intermetallic Pd$_{5}$AuSn$_{2}$ (Amm2) / PBEsol / mean atomic volume 16.1 Å3/atom
ordered MgS$_{0.5}$Se$_{0.5}$ (P4/mmm), [110] axis strained uniaxially by -0.75% / PBEsol / softest optical mode frequency at q = 0 (negative if unstable) 91.53 cm⁻¹
manganese distannide (MnSn$_{2}$) (I4/mcm), -0.75% (100) biaxial strain / PBEsol / mean atomic volume 18.5 Å3/atom; vs experiment: unstrained MnSn2 (I4/mcm): volume = 20.13 Å³/atom (diffraction)
barium hydride (BaH$_{2}$) (Fm$\bar{3}$m) / r²SCAN (remark: without LO-TO splitting) / highest Γ-point phonon frequency 770 cm⁻¹
lutetium tantalate (LuTaO$_{4}$) (P$\bar{4}$m2), at a pressure of 6 GPa / PBE / mean atomic volume 10.9 Å3/atom; vs experiment: LuTaO4 (P2/c) at ambient pressure: volume = 11.92 Å³/atom (diffraction)
Pt2IrNiSi4 (Pm) / PBEsol / near-Fermi-level density of states (DOS, window half-width ≈ 0.2 eV) 0.253 states/eV per atom
intermetallic Co$_{3}$Pd (P$\bar{6}$m2) / EAM (force field) / G$_{H}$ 56.89 GPa / VRH Young's modulus 154.2 GPa / single-crystal elastic constant C11 258.8 GPa / single-crystal elastic constant C12 157.5 GPa / single-crystal elastic constant C13 121.3 GPa / single-crystal elastic constant C33 281.9 GPa
hexagonal diamond Si (P63/mmc) / PBEsol / mean atomic volume 20.0 Å3/atom; vs experiment: Si (Fd-3m): volume = 20.02 Å³/atom (diffraction)
CaAgAs (P63/mmc) / r²SCAN (remark: doubtful: the gap is so narrow that the bands may be crossed or inverted) / calculated smallest direct gap 0.063 eV
intermetallic BaGdZn (Pnma) / PBE+U / largest on-site spin moment 7.100 μB
magnesium palladium fluoride MgPdF$_{4}$ (Cmmm), +2% (010) biaxial strain / PBE / mean atomic volume 13.2 Å3/atom
intermetallic RhPt (R$\bar{3}$m), applied [0001]–[11$\bar{2}$0] shear of +1.12% / RPBE / near-Fermi-level density of states (DOS, window half-width ≈ 0.2 eV) 1.871 states/eV per atom / mean Fermi speed 3.932 10⁵ m/s / strain energy E$_{s}$ 0.626 meV atom⁻¹ / τ 1.133 GPa
D022 TaAl3 (I4/mmm), -1% uniaxial strain along [001] / PBE / mean atomic volume 15.9 Å3/atom; vs experiment: unstrained TaAl3 (I4/mmm): volume = 15.75 Å³/atom (293 K, diffraction)
intermetallic NiFe (C2/m), -0.75% (001) biaxial strain / LDA / near-Fermi-level density of states (DOS, window half-width ≈ 0.2 eV) 0.837 states/eV per atom / mean Fermi speed 3.152 10⁵ m/s / near-E$_{F}$ spin polarization -61.32 % / largest on-site spin moment 2.657 μB; vs experiment: unstrained Fe0.5Ni0.5 (alloy, Fm-3m): ordered moment = 2.6 μB (for Fe, neutron diffraction and magnetometry)
ordered HgS$_{0.8}$Se$_{0.2}$ (I$\bar{4}$m2) / PET-OMAD-S (machine-learned potential) / G$_{H}$ 13.64 GPa / VRH Young's modulus 37.84 GPa / single-crystal elastic constant C11 80.76 GPa / single-crystal elastic constant C12 35.72 GPa / single-crystal elastic constant C13 51.37 GPa / single-crystal elastic constant C33 64.66 GPa
germania (GeO$_{2}$) (I4$_{1}$/amd), using the TiO$_{2}$ cell parameters / GW (G₀W₀@PBE) / calculated band gap 3.34 eV; vs experiment: unstrained GeO2 (rutile, P42/mnm): band gap = 4.68 eV
ordered Sn$_{0.3125}$Ge$_{0.6875}$ (Pmm2), -0.75% (010) biaxial strain / r²SCAN / near-Fermi-level density of states (DOS, window half-width ≈ 0.4 eV) 0.038 states/eV per atom
barium strontium zinc oxide BaSr$_{2}$Zn$_{3}$O$_{6}$ (C2) / rigid-ion Morse (force field) / G$_{H}$ 27.32 GPa / VRH Young's modulus 73.52 GPa / Voigt-Reuss-Hill Poisson ratio ν$_{VRH}$ 0.345 / speed of sound (longitudinal, polycrystalline) 4.685 km s⁻¹ / transverse sound velocity v$_{t}$ of the polycrystalline aggregate 2.277 km s⁻¹ / Debye temperature from elastic constants 303.1 K
wurtzite cadmium sulphide / PBE+D3(BJ) / calculated band gap 1.19 eV; vs experiment: band gap = 2.45 eV (wurtzite, direct)
LaInTe3 (P3m1) / PBE+D3(BJ) / crystal density 5.705 g/cm^3 / mean nearest-neighbour distance 2.941 Å / lattice parameter a 4.565 Å / length of lattice vector c 10.27 Å / mean In-site bond distance (CN = 4) 2.864 Å; vs experiment: LaInTe3 (hexagonal): density = 6.89 g/cm³ (X-ray density)
Ge2Si3 (R3m), +2% biaxial strain in the (0001) plane / r²SCAN / mean atomic volume 21.8 Å3/atom
titanium vanadium oxide TiVO$_{4}$ (I$\bar{4}$m2) / LDA / magnetic moment per atom 0.16 μB/atom
ordered Ge$_{0.125}$Si$_{0.875}$ (Pmm2) / HSE06 / calculated band gap 1.10 eV
Al4P3N (P-43m) / GFN1-xTB (tight binding) / estimated Vickers hardness (empirical correlation) 5.400 GPa / speed of sound (longitudinal, polycrystalline) 7.221 km s⁻¹ / transverse sound velocity v$_{t}$ of the polycrystalline aggregate 3.921 km s⁻¹ / Debye temperature from elastic constants 486.6 K